Task: estimate the r2SCAN with HSE06 band edges result for indium incorporated on the cadmium sublattice in CdZn3S4 [No. 215] (in the growth environment that most promotes this defect) (remark: further charges may be stable).
Answer: E_form at the VBM (q = +1) -1.75 eV and E_form at the VBM (q = -1) 4.60 eV

Task: estimate the r2SCAN with HSE06 band edges result for Pm on Zn's site in ZnBe2S3 [Fdd2] (in the growth that favours it most) (remark: further charges may be stable).
Answer: energy of defect formation with the Fermi level at the gap centre 2.45 eV

Q: What does DFT-r2SCAN give for a (011) slab of MnP-type IrSi (Si-terminated, with Ir beneath)?
A: The workfunction is 4.82 eV.
In the lab, IrSi (Pnma) shows a work function of 5.08 eV (photoemission in UHV).

Task: estimate the DFT-HSE06 result for a tantalum-site vacancy in baddeleyite-type TaON (remark: further charges may be stable).
Answer: (3+/+) charge transition level above the VBM 1.42 eV, (3+/+) charge transition level below the CBM 1.73 eV, (+/5−) charge transition level above the VBM 2.07 eV and (+/5−) charge transition level below the CBM 1.08 eV